Calculated properties

formula	space group	system	functional	remark	result	experimental value
In₃KS₄	I422	-	r2SCAN+rVV10	-	magnetization M 0.0 μB per atom	-
Au–GaP(110) junction with 2 ML of BeTe inserted at the interface	-	-	PBEsol line-up and work functions (HSE06 valence edge cancels)	-	FLP factor S 0.33	-
ThNi2Ge2	I4/mmm	-	r2SCAN+rVV10	-	calculated band gap Eg 0.0 eV	-
InP on −1%-strained AlGa₃Sb₄ (cation first)	-	-	VASP (PBE)	positive if it keeps its carrier in the second material	valence band edge offset 0.687 eV; offset between the conduction band minima -0.521 eV	-
Al₂Pt₂RaLi	P6₃/mmc	(0001) slab	r2SCAN+rVV10	-	surface energy 0.9 J m-2	-
BaGdPt2	Pmn21	-	r2SCAN	-	largest atom-resolved magnetic moment 7.06 μB; magnetic polarization J 0.82 T; absolute value of the spin polarization at EF 13 %; min(E_non-FM) − EFM 6 meV per magnetic atom	-
Sr3CaZrO6	R-3c	ion: H, by: interstitial, directions: 1	r2SCAN (on a learned potential's structures, which DFT didn't relax again where its forces were small, with any size correction from that potential's own relaxations)	-	activation energy for interstitial hydrogen hopping 0.39 eV	-
Ba2AlSbO6	R-3m	-	r2SCAN	-	Eb (hydrogenic donor) 36.97 meV; orbit radius of a donor electron in the hydrogenic model 11.7 Å; effective static dielectric constant seen by a point charge 16.4	-
hexagonal InNi₂	P6₃/mmc	compare: mixture	RPBE	-	V_RPBE 14.59 A^3/atom; RPBE formation energy -0.001 eV/atom	volume = 12.97 Å³/atom (diffraction)
Si:In (N_In = 10^17.15 cm⁻³, T_growth = 1050 °C)	-	-	our DFT code (r2SCAN)	an upper limit	log10 of the compensating charge density in cm⁻³ 12	-
Pb₂Na₅Cl₁₃	P1̄	-	r2SCAN+rVV10	-	heat of formation -1.5 eV/atom	-
Hg₃Na₂S₄	Pbca	-	r2SCAN	-	D_calc 5.96 g/cm^3; energy relative to the most stable decomposition products -1 meV/atom; energy of cohesion 2.33 eV/atom	-